DFT (r2SCAN) run on MoNiCu2 in P4mm finished: density of electronic states g(E) within roughly 0.4 eV on either side of the Fermi level = 0.643 states/eV per atom
PET-OMAD-S (machine-learned potential) run on tetragonal BaZn2AsSb(1 0 0) surface in P4/nmm, no. 129, 4.8 Å film finished: surface energy per unit area = 0.47 J m-2
r2SCAN+rVV10 run on trigonal TaSn4Se10 in P-3m1, no. 164, neutral Sn vacancy defect (site 2 of 2), 45-atom cell (remark: doubtful: the cells may differ in a second way, such as a distortion that only some of them made, so their differences needn't come from the stated change) finished: density of electronic states g(E) within roughly 0.4 eV on either side of the Fermi level = 0.174 states/eV per atom
AFQMC run on zinc-blende CdSe in F-43m, no. 216 finished: bulk modulus B0 = 58 GPa; vs measured: CdSe (P63mc): bulk modulus 53 GPa
HISS run on monoclinic Pb7Se6Te(0 0 1) surface in C2/m, no. 12, 9.6 Å film finished: calculated VBM–CBM gap = 1.56 eV
DFT (r2SCAN) run on monoclinic CsKPt2O4 in Pm, no. 6, Rb on the Cs site, 1 in 4 finished: density of electronic states g(E) within roughly 0.4 eV on either side of the Fermi level = 0.521 states/eV per atom
DFT (PBEsol) run on trigonal Sr3Mn2FeO9 in P3m1, no. 156, neutral Mn vacancy defect (site 1 of 2), 45-atom cell, from the pure elements finished: formation energy E_f = 5.50 eV
hybrid DFT (HSE06) run on tetragonal RaAgPoF(1 0 0) surface in P4/nmm, no. 129, 9.4 Å film finished: mean nearest-neighbour distance = 2.740 Å, slab thickness between the outermost nuclei = 7.893 Å, separation of the closest pair of atoms = 2.574 Å
optB88-vdW run on monoclinic SnI2 in C2/m, no. 12, two-dimensional crystal, 1 layer finished: valence band maximum below the vacuum level = 6.07 eV; vs measured: SnI2 (C2/m): ionisation energy 5.64 eV (film, UPS)
hybrid DFT (HSE06) run on tetragonal CaZrFe4Si4 in P4/mmm, no. 123, Al on the Si site (5-fold site), 1 in 16 finished: density of electronic states g(E) within roughly 0.4 eV on either side of the Fermi level = 0.268 states/eV per atom, spin polarization near EF = -18.08 %, maximum spin magnetic moment on a single atom = 1.671 μB
hybrid DFT (HSE06) run on Hf3PtS8, neutral Hf vacancy defect (site 1 of 2) in a sheet, 36-atom cell finished: calculated largest energy gap near the Fermi level = 1.784 eV, calculated gap between the highest occupied and lowest unoccupied levels = 1.784 eV
hybrid DFT (HSE06) run on trigonal ordered Hf0.5Zr1.5N in P-3m1, no. 164, neutral N vacancy defect (next to 6 Zr), 36-atom cell, from the pure elements (remark: doubtful: it includes the strain energy of another functional's geometry) finished: formation energy E_f = 3.95 eV
HSE12s run on hexagonal Ti2NiAl3(10-10) surface in P6_3/mmc, no. 194, 4.4 Å film finished: calculated VBM–CBM gap = 0.00 eV
HSE12 run on monoclinic Eu2CN2Cl2(1 0 0) surface in C2/m, no. 12, 9.4 Å film finished: CBM depth below vacuum = 0.98 eV
HSE06+D3(BJ) run on InSnTe in R-3m (remark: doubtful: it includes the strain energy of another functional's geometry) finished: heat of formation = -0.22 eV per atom
MS-PBEl run on tetragonal Pt4Pd4Bi(1 1 0) surface in I4/mmm, no. 139, 12.0 Å film finished: workfunction = 5.30 eV
EAM (force field) run on rhombohedral Ti4Mo3 in R-3m, no. 166 finished: mean atomic volume = 16.8 A^3/atom
DFT (r2SCAN) run on monoclinic V6Mo in C2/m, no. 12 finished: unit-cell parameter a = 8.988 Å, b = 4.235 Å, c-axis length = 5.024 Å, volumetric mass density = 7.019 g/cm^3, mean nearest-neighbour distance = 2.557 Å, conventional-cell β = 96.49 degrees
DFT (LDA) run on tetragonal PbSn2SSe2(1 1 0) surface in I4/mmm, no. 139, 5.9 Å film finished: calculated minimum direct band gap = 0.877 eV
DFT (r2SCAN) run on monoclinic NbCuTe2(0 1 0) surface in P2_1/m, no. 11, 3.8 Å film finished: CBM depth below vacuum = 4.43 eV
DD-r2SCANH run on monoclinic MgTiNb2O8 in C2, no. 5, neutral Nb vacancy defect (4-fold site), 24-atom cell (remark: doubtful: the result may have an error that comes from the set-up or the analysis) finished: calculated gap between the highest occupied and lowest unoccupied levels = 0.000 eV
r2SCAN+SOC run on orthorhombic ordered Hf0.5Zr0.5Ge(0 1 0) surface in Pmc2_1, no. 26, 10.7 Å film finished: workfunction = 3.81 eV
DFT (PBEsol) run on trigonal In2Al6P5As3 in P3m1, no. 156, neutral P vacancy defect (site 1 of 5), 48-atom cell, from the pure elements (remark: doubtful) finished: formation energy E_f = 3.91 eV
DFT (LDA) run on cubic KTaO3 in Pm-3m, no. 221, W on the K site, 1 in 8 (remark: doubtful: the moment doesn't fit the electron count, so bands are partly filled on this k-mesh) finished: net spin magnetization integrated over the cell = 3.754 μB, maximum spin magnetic moment on a single atom = 2.924 μB
hybrid DFT (HSE06) run on orthorhombic CaMgCu(1 0 0) surface in Pbcm, no. 57, 5.7 Å film finished: calculated VBM–CBM gap = 0.00 eV
MACE-MPA-0 (machine-learned potential) run on monoclinic Zr2Ta3Si4 in P2_1/c, no. 14 finished: bulk modulus B0 = 193 GPa
rSCAN run on trigonal RbCrSe2 in P-3m1, no. 164 finished: magnetic moment per atom = 0.75 μ_B/atom
DFT (r2SCAN) run on Ti3TaIn2 in P-3m1, (11-20) surface, 9.3 Å film finished: density of electronic states g(E) within roughly 0.2 eV on either side of the Fermi level = 1.080 states/eV per atom
MACE-MPA-0 (machine-learned potential) run on cubic KHgTlTe in F-43m, no. 216, I on the Te site, 1 in 8 finished: substitution energy = -0.57 eV
rSCAN run on monoclinic Zn2HgBiI3 in Pm, no. 6 (remark: doubtful: it includes the strain energy of another functional's geometry) finished: mixing energy relative to Hg3BiI3 and Zn3BiI3 in the Pm structure = -5.467 meV per atom
DFT (r2SCAN) run on monoclinic CoRh2Pd12 in C2/m, no. 12 (remark: doubtful) finished: spin polarization near EF = -33.82 %
SCAN run on GaAl3PAs3 in Pmm2, neutral As vacancy (next to 4 Al), 32-atom cell finished: net spin magnetization integrated over the cell = 1 μB, maximum spin magnetic moment on a single atom = 0.087 μB